Computed values

Within r2SCAN, fluorite-type lanthanum dihydride is found to have a lattice constant a of 5.666 Å, a density of 5.145 g/cm³, a mean distance to the nearest neighbour of 2.454 Å, a shortest distance from La to its first shell of neighbours of 2.454 Å and a longest distance from La to its first shell of neighbours of 2.454 Å. When it is measured, a = 5.667 Å (fluorite, X-ray diffraction) and the density is 5.14 g/cm³ (fcc). Within r2SCAN, chalcostibite copper antimony disulphide is found to have a lattice constant a of 6.083 Å, a lattice constant b of 3.791 Å, a lattice constant c of 14.56 Å, a density of 4.934 g/cm³, a mean distance to the nearest neighbour of 2.328 Å and a shortest distance from Sb to its first shell of neighbours of 2.439 Å. When it is measured, a = 6.016, b = 3.797, c = 14.499 Å (diffraction, on the paper's own axes) and the density is 4.95 g/cm³ (chalcostibite, natural mineral).